compound & space group & system & theory & remark & result & experiment \\
\hline
Ba$_{3}$Sr$_{3}$Mn$_{2}$N$_{6}$ & P$\bar{6}$ & under biaxial strain of +3% in the (0001) plane & PET-OMat-S (machine-learned potential) & - & V/N 22.9 A^3/atom & - \\
Cs$_{2}$ClBr & Fm$\bar{3}$m & - & WC & - & V/N 35.6 A^3/atom & - \\
MnB$_{2}$ZrO$_{6}$ & R$\bar{3}$ & - & PBE & - & density ρ 4.126 g/cc; mean nearest-neighbor separation 1.546 Å; unit-cell parameter a 4.855 Å; unit cell dimension c 15.60 Å; mean distance between the manganese site and the 6 closest atoms 2.232 Å & - \\
Al$_{4}$PAs$_{3}$ & Amm2 & - & PBE & - & heat of formation -0.52 eV atom⁻¹ & - \\
SnMoSe$_{4}$ & P$\bar{3}$m1 & - & PBE & doubtful: it includes the strain energy of another functional's geometry & heat of formation -0.23 eV atom⁻¹ & - \\
CaSO$_{4}$ & Pmn2$_{1}$ & - & HSE06@PBE & - & calculated minimum direct band gap 7.795 eV & - \\
luzonite Ga$_{3}$AlAs$_{4}$ & - & - & mBJ & - & electron effective mass 0.11 m_e & - \\
SnGe$_{2}$O$_{6}$ & C2/c & under biaxial strain of +1% in the (001) plane & PET-MAD-S 1.6 (machine-learned potential) & - & V/N 13.4 A^3/atom & - \\
CsCl-type LiHg & Pm$\bar{3}$m & constrained to the LiIn lattice & r2SCAN & - & average DOS within approximately ±0.2 eV of the Fermi level 0.306 states/eV per atom; Fermi velocity averaged over the Fermi surface 11.91 10⁵ m/s & - \\
InGaAlP3 & Cm & - & PBEsol & - & V/N 21.8 A^3/atom & - \\
GdHgPb & P6$_{3}$/mmc & - & PET-OMat-S (machine-learned potential) & - & heat of formation -0.34 eV atom⁻¹ & - \\
In$_{2}$AlSb$_{2}$As & P3m1 & - & PET-MAD-S 1.6 (machine-learned potential) & without LO-TO splitting & ω$_{max}$(Γ) 346 1/cm & - \\
La$_{2}$MnPtO$_{6}$ & P2$_{1}$/c & - & PBE+U & - & unit-cell parameter a 5.634 Å; cell parameter along the b axis 5.863 Å; unit cell dimension c 9.804 Å; angle β between the conventional lattice vectors a and c 124.8 ° & - \\
Sc$_{2}$GaN$_{3}$ & I4/mmm & constrained to the Sc$_{2}$InN$_{3}$ lattice & PET-OMat-S (machine-learned potential) & - & lowest q = 0 optical phonon frequency ν$_{opt}$ (minus sign if imaginary) -124.9 1/cm & - \\
CdZnSe2 & Pmc21 & on the lattice of CdZnS2 & HSE06@PBE & - & calculated minimum direct band gap 2.159 eV & unstrained CdZnSe2 (alloy, F-43m): band gap = 2.1 eV (experimental value quoted from Adachi's 2009 compilation) \\
TiMoN2 & R-3m & - & PET-OMat-S (machine-learned potential) & - & C$_{44}$ 160.1 GPa; VRH Poisson's ratio 0.362; speed of sound (longitudinal, polycrystalline) 7.794 km s⁻¹; shear sound speed (polycrystalline) 3.622 km s⁻¹; Θ$_{D}$ (elastic) 566.6 K & - \\
CoB & Pnma & +2% strain applied along the [100] axis & PBE & - & calculated bandgap energy 0.00 eV & unstrained CoB (Pnma): band gap = 0 eV (a metal, no gap) \\
Sc$_{2}$Ge$_{2}$Se$_{5}$ & P$\bar{3}$m1 & - & r2SCAN+rVV10 & - & lowest q = 0 optical phonon frequency ν$_{opt}$ (minus sign if imaginary) -39.09 1/cm & - \\
orthorhombic tridymite (SiO$_{2}$) & C222$_{1}$ & +0.8% strain applied along the [100] axis & r2SCAN & - & lowest q = 0 optical phonon frequency ν$_{opt}$ (minus sign if imaginary) 49.16 1/cm & - \\
CdLiBi & P4/nmm & - & rev-vdW-DF2 & - & average DOS within approximately ±0.2 eV of the Fermi level 0.386 states/eV per atom & - \\
cuprite Cu$_{2}$O & - & under biaxial strain of +4.5% in the (001) plane & PBEsol & doubtful & mean in-plane normal stress in the tension-positive convention 1.914 GPa & - \\
Hf$_{2}$TiGeO$_{8}$ & P2/m & - & SevenNet-0 (machine-learned potential) & - & V/N 11.5 A^3/atom & - \\
GaAl$_{2}$Br$_{9}$ & P$\bar{3}$m1 & - & PBE & doubtful & average DOS within approximately ±0.4 eV of the Fermi level 0.317 states/eV per atom & - \\
RuCoNiPdSi$_{8}$ & R3m & - & PBE & - & unit-cell parameter a 3.894 Å; unit cell dimension c 39.38 Å; density ρ 5.297 g/cc; mean nearest-neighbor separation 2.371 Å & - \\
BaSiF6 & P2/m & - & r2SCAN & - & heat of formation -2.92 eV atom⁻¹ & BaSiF6 (R-3m): formation enthalpy = -2952 kJ/mol (standard-value table reproduced from Lange's Handbook) \\
PtNiSi2 & Pmc21 & -3% uniaxial strain along [001] & PBE & - & average DOS within approximately ±0.2 eV of the Fermi level 0.261 states/eV per atom; strain energy per atom 9.039 meV per atom; axial stress under uniaxial loading (tensile positive) -7.027 GPa & - \\
SnSi$_{4}$C$_{5}$ & I$\bar{4}$m2 & under biaxial strain of +1.5% in the (100) plane & PBE & - & strain energy per atom 7.410 meV per atom; mean in-plane normal stress in the tension-positive convention 6.802 GPa & - \\
cubic Ag$_{2}$O & - & - & rVV10 & - & V/N 18.7 A^3/atom & volume = 17.98 Å³/atom (diffraction) \\
Ta$_{3}$Nb$_{2}$C$_{5}$ & Cm & +1.5% strain applied along the [001] axis & SevenNet-l3i5 (machine-learned potential) & - & strain energy per atom 2.573 meV per atom; axial stress under uniaxial loading (tensile positive) 4.662 GPa & - \\
Sb2PI & P3m1 & at 3 GPa & r2SCAN+D3(BJ) & - & relative volume change -6.661 % & - \\
ZrSiO4 & I41/amd & - & r2SCAN & - & unit-cell parameter a 6.623 Å; unit cell dimension c 5.996 Å; density ρ 4.629 g/cc; mean nearest-neighbor separation 1.710 Å; shortest O–neighbor distance in the first coordination shell 1.625 Å; distance from O to its farthest first-shell neighbor 1.625 Å & a = 6.58, c = 5.93 Å (zircon), density = 4.7 g/cm³ (zircon, 298 K) \\
AgCu2Al3O6 & C2/m & - & PBE & - & calculated bandgap energy 1.76 eV & - \\